With LDA, we obtain for Mg5CdPt4Au2 [I4/mmm] (at 5 GPa) an average volume per atom of 15.3 A^3/atom.
With HSE06, we obtain for Fe2SnGe [Immm] (remark: doubtful: it relaxed to a cell whose proportions differ from the given one's by over 8%) a density of states within about 0.4 eV of the Fermi energy of 0.196 states/eV per atom.
Calculations on WPtCu [P4/nmm] with HSE06 yield a formation energy per atom of -0.19 eV per atom.
Measurements on unstrained Hf3Te2 (I4/mmm) find a = 3.684, c = 17.901 Å (cell quoted from ICSD entry 75936). Calculations on Hf3Te2 [I4/mmm] (+0.75% biaxial strain in the (001) plane) with r2SCAN+D3(BJ) yield a unit-cell parameter a of 3.710 angstrom, a c lattice constant of 18.13 angstrom, a density ρ of 10.52 g/cm^3, a ⟨dNN⟩ of 2.945 angstrom, a minimum first-shell distance around Te of 2.931 angstrom and a longest Te–neighbour distance in the first coordination sphere of 3.001 angstrom.
In the lab, unstrained InSb (F-43m) shows a volume of 33.98 Å³/atom (diffraction). With GAM, we obtain for indium monoantimonide (+1.2% uniaxial strain along [110]) an average volume per atom of 38.8 A^3/atom.
Calculations on ordered Cd0.25Zn0.25Hg0.5Se0.75Te0.25 [Cm] with PBEsol yield a calculated band gap of 0.00 eV.
With PBEsol, we obtain for Ag2ZnSiS3Se [Cm] (on the lattice of Ag2CdSiS3Se) a softest optical mode frequency at q = 0 (negative if unstable) of 48.29 cm⁻¹.
With PBEsol, we obtain for Fr2AsOF5 [I4mm] a formation energy per atom of -2.35 eV per atom.
Calculations on MnCu [P4/mmm] (on the lattice of MnPd) with PBEsol yield a density of states within about 0.4 eV of the Fermi energy of 0.678 states/eV per atom, a highest Γ-point phonon frequency of the simulation cell of 207.1 cm⁻¹ and a maximum site-projected spin moment of 3.684 μ_B.
Calculations on Sc3RuPt2 [P4/mmm] with PBEsol yield an average volume per atom of 16.7 A^3/atom.
Calculations on Zr2CuAl [Pmmm] with PBEsol yield a ν_VRH of 0.325, a speed of sound (longitudinal, polycrystalline) of 5.252 km s⁻¹, a transverse elastic wave velocity in the polycrystal of 2.673 km s⁻¹ and a Debye temperature from elastic constants of 342.6 K.
When Li3As (P63/mmc) is measured, the volume is 16.27 Å³/atom (diffraction). With vdW-DF3-opt1, we obtain for trilithium arsenide [Pm-3n] an average volume per atom of 14.3 A^3/atom.
Calculations on AuPt3 [Pmmm] with rMS-RPBEl yield a density of states within about 0.2 eV of the Fermi energy of 1.370 states/eV per atom and an average band velocity magnitude at EF of 3.243 10⁵ m/s.
Experiment gives GaN (P63mc) a Poisson's ratio of 0.183 (298 K), a transverse speed of sound of 4.44 km/s (from the single-crystal elastic constants) and a Debye temperature of 600 K (298 K). Experiment gives GaN (wurtzite, P63mc) a longitudinal speed of sound of 8 km/s. Calculations on rock salt gallium mononitride [Fm-3m] with LDA yield a ν_VRH of 0.229, a speed of sound (longitudinal, polycrystalline) of 7.873 km s⁻¹, a transverse elastic wave velocity in the polycrystal of 4.667 km s⁻¹ and a Debye temperature from elastic constants of 735.3 K.
With r²SCAN, we obtain for ordered Ti0.75Hf0.25 [P63/mmc] a density of states within about 0.4 eV of the Fermi energy of 1.100 states/eV per atom and a highest Γ-point phonon frequency of the simulation cell of 243.7 cm⁻¹.
When Si0.5Ge0.5 (alloy, amorphous) is measured, the optical gap is 1.45 eV (film, hydrogenated a-Si,Ge:H, about 50 at.% Ge, glow discharge, Tauc plot). Calculations on ordered Si0.5Ge0.5 [I212121] with HSE12 yield a calculated band gap of 1.17 eV.
With PET-OMat-S (machine-learned potential), we obtain for Mo2Cu3Ni [P-6m2] an average volume per atom of 13.2 A^3/atom.
As measured, unstrained BaSiN2 (Cmce) has an optical gap of 4.1 eV (roughly, at an unstated temperature). Calculations on BaSiN2 [I-42d] (+1.6% biaxial strain in the (110) plane) with GW (G0W0@r2SCAN) yield a calculated band gap of 3.23 eV.
Experimentally, LaFeO3 (Pnma) at ambient pressure has a volume of 12.10 Å³/atom (50 K, diffraction). With PBEsol, we obtain for rhombohedral lanthanum iron oxide (at 5 GPa) (remark: doubtful) an average volume per atom of 10.8 A^3/atom.
Calculations on RhPt2Mg3 [P4/mmm] with MS-B86bl yield an average volume per atom of 15.3 A^3/atom.
Calculations on CaAu2GaAl [I-4m2] (on the lattice of CaZn2GaAl) with PBEsol yield a ρλ along the c-axis of 12.41 10⁻¹⁶ Ω m².
Calculations on MgScGe2 [P4/mmm] with MS-B86bl yield an average volume per atom of 18.5 A^3/atom.
With r²SCAN, we obtain for TaPtGa [F-43m] (-1% uniaxial strain along [110]) a calculated lowest direct band-gap energy E_dir of 1.149 eV.
Calculations on CuGe2Bi3 [Imm2] with LDA yield a density of states within about 0.2 eV of the Fermi energy of 0.210 states/eV per atom.